Computed values

DFT-HSE06 predicts that double perovskite tricalcium tungstate has a lattice constant a of 5.544 Å, a lattice constant b of 5.818 Å, a lattice constant c of 9.734 Å, a density of 5.135 g/cm³, a mean distance to the nearest neighbour of 2.037 Å and a β of the conventional cell of 124.5 °. When it is measured, a = 5.546, b = 5.809 Å (powder X-ray diffraction, on the paper's own axes).
DFT-PBEsol gives Al<sub>2</sub>CuNi<sub>2</sub>Pt [#38] (uniaxial [001] strain of +0.8%) a density of states within about 0.2 eV of the Fermi level of 0.436 states/eV per atom, an energy relative to the unstrained cell of 0.387 meV/atom and a uniaxial stress, positive in tension of 1.109 GPa.
DFT-r2SCAN gives Mg4Zn3O7 [R-3m] a mean electron mass of 0.36 electron masses.
DFT-PBEsol gives monoclinic Cu<sub>4</sub>Al<sub>2</sub>InBS<sub>8</sub> [C2, monoclinic] (under biaxial strain of +0.5% in the (001) plane) a calculated smallest direct gap of 1.298 eV.
MACE-MPA-0 (machine-learned potential) gives InBi2S4 [Pbam] (remark: doubtful: it relaxed to a cell whose proportions differ from the given one's by over 8%) a lowest optical phonon at the zone centre (negative if imaginary) of 24.64 cm⁻¹.
DFT-r2SCAN predicts that AlO<sub>3</sub>Ti [#62] (+4.5% equibiaxial strain in (001)) has a density of states within about 0.4 eV of the Fermi level of 0.253 states/eV per atom, a spin polarisation near the Fermi level of 99.88 %, a largest spin moment on one atom of 0.931 μB, an energy relative to the unstrained cell of 51.49 meV/atom and a mean in-plane stress, positive in tension of 19.13 GPa.
r2SCAN+SOC gives Bi<sub>4</sub>CuPd<sub>3</sub>Sr<sub>2</sub> [#115] a density of states within about 0.2 eV of the Fermi level of 0.431 states/eV per atom.
DFT-PBEsol gives dicalcium ruthenate (Ca<sub>2</sub>RuO<sub>4</sub>) [#64] (at 8 GPa) a net moment of 0.14 μB per atom.
MACE-MPA-0 (machine-learned potential) predicts that Be<sub>2</sub>Mg<sub>2</sub>S<sub>7</sub>Zn<sub>3</sub> [#8] (remark: without LO-TO splitting) has a top optical phonon of 527 cm⁻¹.
DFT-HSE06 gives sodium manganese dioxide (NaMnO<sub>2</sub>) [#13] (uniaxial [001] strain of -0.75%) a largest spin moment on one atom of 3.713 μB. Experimentally, unstrained NaMnO2 (C2/m) has an ordered moment of 2.92 μB (for Mn).
r2SCAN+D3(BJ) predicts that Al<sub>2</sub>Ca<sub>4</sub>Cu<sub>5</sub>Zn [#38] has a density of states within about 0.4 eV of the Fermi level of 0.447 states/eV per atom.
vdW-DF2 predicts that Ni<sub>3</sub>Pt<sub>5</sub> [#123] (FM ordering) has a calculated band gap of 0.00 eV.
MACE-MPA-0 (machine-learned potential) gives CuO<sub>4</sub>SnZn<sub>2</sub> [#10] a volume of 13.3 Å³ per atom.
DFT-HSE06 predicts that cadmium orthogermanate (Cd<sub>2</sub>GeO<sub>4</sub>) [#122] has a calculated smallest direct gap of 2.700 eV.
DFT (LDA) predicts that Hg3Cd5S7Se [P3m1] (on the lattice of Hg3Zn5S7Se) has a hole mass (harmonic mean over directions) of 0.206 m_e.
GAM gives CeCo3B2 [P6/mmm] a volume of 10.8 Å³ per atom. Experiment gives CeCo3B2 (P6/mmm) a volume of 11.23 Å³/atom (diffraction).